Computed values

YBiF6 (Fm-3m, #225) by DFT (r2SCAN) (remark: without LO-TO splitting) => highest Γ-point phonon frequency 572 cm^-1
MgCa3O4 (Cmmm, #65) by r2SCAN+D3(BJ) => theoretical Eg^dir 4.542 eV
FeNaI4 (I-4, #82) by r2SCAN50 => theoretical energy gap 5.51 eV
GaNaBr3 (C2/m, #12) by DD-r2SCANH => theoretical energy gap 5.93 eV
Co3Ru3WTa (P4mm, #99) by DFT (PBEsol) (remark: without LO-TO splitting) => highest Γ-point phonon frequency 246 cm^-1
Cu2Ta (I4/mmm, #139) by PET-OMat-S (machine-learned potential) => G_VRH 54.31 GPa, aggregate Young's modulus Y (VRH) 145.7 GPa, highest Γ-point phonon frequency of the simulation cell 209.0 cm^-1, Voigt-Reuss-Hill Poisson ratio ν_VRH 0.341, longitudinal wave speed cL in a polycrystal 4.301 km s⁻¹, polycrystalline transverse sound velocity 2.113 km s⁻¹
SnSi2Ge3 (Imm2) by DFT-LDA (remark: doubtful: it includes the strain energy of another functional's geometry) => E_form 0.04 eV per atom
InGaS2 (Pmn21) by DFT (PBEsol) => longitudinal wave speed cL in a polycrystal 3.776 km s⁻¹, polycrystalline transverse sound velocity 2.284 km s⁻¹, ΘD (elastic) 271.0 K
barium iron tantalate (Ba2FeTaO6) (Fm-3m, #225) by PET-OMat-S (machine-learned potential) (remark: not the ground state; without LO-TO splitting) => highest Γ-point phonon frequency 732 cm^-1
ScBi2O4F (C2/m, #12), on the lattice of Bi2TlO4F by PBE0 => theoretical energy gap 4.21 eV
Zn3CdSe4 (Amm2) by HISS+SOC => theoretical Eg^dir 2.455 eV [expt.: Zn3CdSe4 (alloy, F-43m): band gap 2.46 eV (film, 15 K, photoluminescence)]
ordered MgTe0.5Se0.5 (P4/mmm, #123), 1 + 1 superlattice by DFT (r2SCAN) => effective mass of electrons 0.26 m0
LaCsSTe (R3m, #160) by r2SCANh => theoretical energy gap 2.45 eV
Cu2ThK2S4 (C2/m, #12), at 3 GPa by hybrid DFT (HSE06) (remark: without LO-TO splitting) => highest Γ-point phonon frequency 323 cm^-1
LiGeNO (Pmmn, #59) by SCAN+rVV10 (remark: doubtful: the cell isn't fully relaxed) => E_form -1.23 eV per atom
NbWO4 (P-421m) by DFT (PBEsol) => E_form -2.29 eV per atom
YZn2 (Imma) by SevenNet-0 (machine-learned potential) => ΘD (elastic) 182.5 K
Al3GaN3P (Cm, #8), +3% biaxial strain in the (010) plane, other dimensions held by DFT (PBEsol) (remark: without LO-TO splitting) => highest Γ-point phonon frequency 607 cm^-1
Ni6Zn2N (Fm-3m) by hybrid DFT (HSE06) => V/N 10.6 Å^3/atom
Pt2TiS3Se3 (P3m1, #156) by vdW-DF => V/N 22.6 Å^3/atom
AgPd2Hf (P4/mmm, #123) by hybrid DFT (HSE06) (remark: without LO-TO splitting) => highest Γ-point phonon frequency 185 cm^-1
titanium nitride bromide (TiNBr) (R-3m, #166) by r2SCAN+rVV10 => V/N 16.1 Å^3/atom [expt.: TiNBr (Pmmn): volume 18.26 Å³/atom (diffraction)]
GaPt2Hf (P63/mmc, #194), +0.75% biaxial strain in the (11-20) plane by DFT (r2SCAN) => lowest zone-center optical phonon frequency (negative if imaginary) 60.72 cm^-1
AuTiZr2 (P4/mmm, #123), -0.8% biaxial strain in the (100) plane by optB86b-vdW => DOS near EF (about ±0.2 eV) 0.861 states/eV per atom, average vF 2.774 10⁵ m/s
CrGeN2 (P63/mmc, #194) by DFT (r2SCAN) => theoretical density 6.272 g cm⁻³, average nearest-neighbor distance 1.935 angstrom, length of lattice vector a 2.768 angstrom, c 12.18 angstrom, average Cr-site bond length (6 nearest neighbors) 1.949 angstrom
CuPtMo6 (Pm-3, #200) by LDA (VWN) => theoretical energy gap 0.00 eV
Li9BiSb2 (Immm) by DFT (r2SCAN) (remark: doubtful: it includes the strain energy of another functional's geometry) => excess enthalpy over a mechanical mixture of Fm-3m Li3Sb and Fm-3m Li3Bi 1.232 meV per atom
CuInSb (F-43m, #216) by DFT (PBEsol) => lowest zone-center optical phonon frequency (negative if imaginary) 108.2 cm^-1, mean free path le of conduction electrons at 300 K 9.430 nm
red lead (Pb3O4) (Pbam, #55) by r2SCANh => theoretical energy gap 1.92 eV [expt.: Pb3O4 (P42/mbc): band gap 2.1 eV (powder, optical)]
ordered Ga0.8Al0.2As (I-4, #82) by hybrid DFT (HSE06) => lowest zone-center optical phonon frequency (negative if imaginary) 94.89 cm^-1
AlBrI2 (Cm, #8) by rVV10 => E_form -1.12 eV per atom
MgTiPtCu (F-43m) by PET-OMat-S (machine-learned potential) => bulk elastic modulus 126 GPa